iodargyrite (silver(I) iodide) was studied in rVV10, where its elastic constant C33 equals 41.0 GPa, its elastic constant C44 equals 3.3 GPa and its elastic constant C66 equals 3.9 GPa. Experiment gives AgI (P63mc) a C33 of 35.4 GPa (wurtzite, 298 K), a C44 of 3.73 GPa (295 K) and a C66 of 3.99 GPa (wurtzite, 298 K).
PbFeO(BO3) (No. 62) was studied in PBE+U, where its elastic constant C33 equals 92.0 GPa, its elastic constant C44 equals 56.3 GPa and its elastic constant C66 equals 40.2 GPa.
wurtzite cadmium(II) sulfide (No. 186) was studied in LAK, where its elastic constant C33 equals 87.4 GPa, its elastic constant C44 equals 17.6 GPa and its elastic constant C66 equals 16.4 GPa. In experiments on it, the C33 is 93.6 GPa, the C44 is 15 GPa and the C66 is 16 GPa (wurtzite, single crystal, isothermal, static bending and torsion).
CuSe3Br (No. 53) was studied in optB88-vdW, where its elastic constant C33 equals 57.5 GPa, its elastic constant C44 equals 13.9 GPa and its elastic constant C66 equals 8.7 GPa.
zinc-blende indium(III) phosphide (No. 216) was studied in vdW-DF2, where its elastic constant C33 equals 71.2 GPa, its elastic constant C44 equals 35.8 GPa and its elastic constant C66 equals 35.8 GPa. As measured, it has a C44 of 45.6 GPa (zincblende, 300 K).
LiYF4 (I41/a) was studied in r2SCAN, where its elastic constant C33 equals 171 GPa, its elastic constant C44 equals 40.6 GPa and its elastic constant C66 equals 23.3 GPa. Experimentally, LiYF4 (I41/a) has a C33 of 156 GPa (single crystal), a C44 of 40.9 GPa (single crystal) and a C66 of 17.7 GPa (tetragonal, single crystal, 298 K).
zinc-blende cuprous iodide was studied in vdW-DF2, where its elastic constant C33 equals 38.8 GPa, its elastic constant C44 equals 16.3 GPa and its elastic constant C66 equals 16.3 GPa. Experiment gives it a C44 of 18.2 GPa (sphalerite).
Within r²SCAN0, rock-salt VN (Fm-3m) is found to have an elastic constant C33 of 648 GPa, an elastic constant C44 of 174 GPa and an elastic constant C66 of 174 GPa. As measured, VN (Fm-3m) has a C44 of 133 GPa (film, line-focus acoustic microscopy).